First-principles data

Calculations on 1T-titanium disulfide (P-3m1) (+3.38% shear strain between [11-20] and [1-100]) with SCAN+rVV10 yield a density of states within about 0.2 eV of the Fermi energy of 0.063 states/eV per atom, an energy difference ΔE with respect to the unstrained lattice of 4.799 meV per atom and a shearing stress of 2.254 GPa. Calculations on ordered SnZnS0.5Se1.5 (R3m) with GGA-PBEsol yield an average volume per atom of 26.8 A^3/atom. With HSE06+D3(BJ), we obtain for ZrTeS4 (P2/m) a ΔE_f of -0.91 eV atom⁻¹. Calculations on ordered Cs0.5Rb0.5LaO2 (P-6m2) (-1.5% biaxial strain in the (0001) plane) with GGA-PBEsol yield a calculated band gap of 2.99 eV. Calculations on zirconium ruthenium silicide (ZrRu2Si) (Fm-3m) (at 6 GPa) with GGA-PBEsol yield an average volume per atom of 14.2 A^3/atom. Calculations on TaCu3 (P4/mmm) with rSCAN yield a density of states within about 0.2 eV of the Fermi energy of 0.613 states/eV per atom and a mean carrier speed at the Fermi energy of 4.991 10⁵ m/s. Calculations on SrGaP (P4/nmm) with r²SCAN+rVV10 yield a ΔE_f of -0.81 eV atom⁻¹. With GGA-PBEsol, we obtain for KLi2P (R-3m) (remark: doubtful) a direction-averaged optical dielectric constant of 5.934 and an isotropically averaged refractive index n(λ → ∞) of 2.436. Calculations on ordered MgZn0.5Cd0.5HfO4 (Imm2) with GGA-PBEsol yield a Voigt–Reuss–Hill shear modulus of 58.82 GPa, a modulus of elasticity (Hill average) of 155.1 GPa, a VRH Poisson's ratio of 0.319, a polycrystalline longitudinal elastic wave velocity v_l of 5.648 km s⁻¹ and an isotropic aggregate V_S of 2.913 km s⁻¹. Experiment gives ZnSe (P63mc) a volume of 22.39 Å³/atom (diffraction). Calculations on wurtzite zinc selenide (P6_3mc) with GGA-PBEsol yield an average volume per atom of 22.3 A^3/atom. With PET-MAD-S 1.6 (machine-learned potential), we obtain for AgSeF6 (Fm-3m) a compression modulus of 44 GPa. With LDA, we obtain for the Mo-Pt compound MoPt4 (I4/m) a ΔE_f of -0.30 eV atom⁻¹. Calculations on indium monoxide (I4/mmm) (+2% biaxial strain in the (001) plane, other dimensions held) with GGA-PBEsol yield a calculated band gap of 0.19 eV. Experimentally, unstrained SrZnO2 (Pnma) has a volume of 13.90 Å³/atom (diffraction). With GGA-PBEsol, we obtain for strontium zinc oxide (R-3m) (+1.2% biaxial strain in the (0001) plane) an average volume per atom of 18.7 A^3/atom. Calculations on ordered GeS0.2Se0.8 (C2/m) with GGA-PBEsol yield a ΔE_f of -0.25 eV atom⁻¹. With PBEsol+DMFT, we obtain for the Hf-Ru-Pt compound HfRu4Pt (F-43m) a maximum PM-phase persistent d-shell moment of 0.291 μ_B, a maximum equal-time d-shell moment of 1.594 μ_B and a quasi-particle mass in units of the bare band mass of 1.299.